At the GGA-PBEsol level, Pb3SiGe4 in No. 156 (uniaxial [1-100] strain of +1.5%) shows a volume of 28.9 Å³/atom. According to PBE+D3(BJ), Pt4S3Se5 in P3m1 (-0.8% biaxial strain in the (0001) plane) has a volume of 18.6 Å³/atom. At the PET-MAD-S 1.6 (machine-learned potential) level, Sc3GaO6 in R3 shows a volume of 11.2 Å³/atom. According to CHGNet 0.3.0 (machine-learned potential), hcp Ti has a volume of 17.4 Å³/atom. As measured, it has a volume of 17.66 Å³/atom (diffraction). According to GFN1-xTB (tight binding), SnSi2Ge3 in No. 119 (-3% biaxial strain parallel to (001)) has a volume of 23.9 Å³/atom. At the DFT-LDA level, MgSr2TeO6 in No. 123 shows a volume of 12.5 Å³/atom. At the GGA-PBEsol level, SiGe in No. 156 (+0.8% biaxial strain parallel to (0001)) shows a volume of 21.7 Å³/atom. According to PET-MAD-S 1.6 (machine-learned potential), cubic Laves phase HfCr2 has a volume of 14.7 Å³/atom. According to rVV10, Si2CGe in No. 8 has a volume of 18.3 Å³/atom. At the GGA-PBE level, NbMoN2 in No. 164 (+2% biaxial strain parallel to (11-20)) shows a volume of 10.9 Å³/atom. At the PET-OMAD-S (machine-learned potential) level, Pb6SnS7 in No. 148 (uniaxial [11-20] strain of -1%) shows a volume of 25.3 Å³/atom. At the GGA-PBEsol level, RuNiAl2 in No. 123 (+2% biaxial strain parallel to (001)) shows a volume of 12.9 Å³/atom. At the PET-OMat-S (machine-learned potential) level, B2S2Te in No. 109 (P = 4.5 GPa) shows a volume of 16.0 Å³/atom. At the DFT-LDA level, NaAlSi in No. 129 shows a volume of 19.8 Å³/atom. In the lab, NaAlSi (P4/nmm) shows a volume of 21.03 Å³/atom (diffraction). According to MACE-MPA-0 (machine-learned potential), GeSiO4 in C2 (-2.4% biaxial strain in the (001) plane) has a volume of 15.8 Å³/atom. According to r2SCAN meta-GGA, Hf4ZrN5 in Immm (+1.5% biaxial strain in the (001) plane) has a volume of 11.8 Å³/atom. At the GGA-PBE level, CdHgS2 in P-4m2 shows a volume of 26.6 Å³/atom. At the PET-OMat-S (machine-learned potential) level, WMoO6 in No. 25 (+1.5% biaxial strain parallel to (010)) shows a volume of 14.7 Å³/atom. According to DFT-LDA, SbAlNP in No. 160 has a volume of 16.2 Å³/atom. At the rigid-ion Morse (force field) level, Ba2ZrTiO6 in Fm-3m shows a volume of 13.7 Å³/atom. According to SevenNet-0 (machine-learned potential), CdZnSn2O6 in R3 (+1% biaxial strain in the (0001) plane) has a volume of 12.8 Å³/atom. According to PET-OMat-S (machine-learned potential), Ru4BiP in P4mm has a volume of 16.3 Å³/atom. According to r²SCAN+D3(BJ), In3B5N8 in No. 156 has a volume of 11.4 Å³/atom. At the PBE+D3(BJ) level, W2Mo2S7Se in No. 156 shows a volume of 17.6 Å³/atom. At the GGA-PBE level, epsilon-Ag3Sn in Pmmn (+0.8% biaxial strain in the (010) plane) shows a volume of 19.6 Å³/atom. Experimentally, unstrained Ag3Sn (Pmmn) has a volume of 18.49 Å³/atom (diffraction). According to PBE+D3(BJ), NbMoS4 in No. 187 (uniaxial [11-20] strain of -1.5%) has a volume of 17.8 Å³/atom. According to SevenNet-l3i5 (machine-learned potential), Pt8Ge3Si5 in Pm (-0.5% biaxial strain in the (001) plane) has a volume of 16.0 Å³/atom. At the GGA-PBE level, Ti4Co5Pt in No. 123 (+3% biaxial strain parallel to (001)) shows a volume of 13.5 Å³/atom. According to PET-MAD-S 1.6 (machine-learned potential), CdHgZnTe3 in No. 156 (-2.4% biaxial strain parallel to (0001)) has a volume of 32.0 Å³/atom. At the GGA-PBEsol level, FePtNi4 in No. 156 shows a volume of 11.6 Å³/atom. According to GFN1-xTB (tight binding), rhombohedral MoS2 (P = 1.5 GPa) (remark: doubtful: it relaxed to a cell whose proportions differ from the given one's by over 8%) has a volume of 17.3 Å³/atom. In experiments on MoS2 (R3m) at ambient pressure, the volume is 17.61 Å³/atom (diffraction). At the GGA-PBEsol level, MnS2 in Fd-3m shows a volume of 17.1 Å³/atom. As measured, MnS2 (Pa-3) has a volume of 18.76 Å³/atom (diffraction).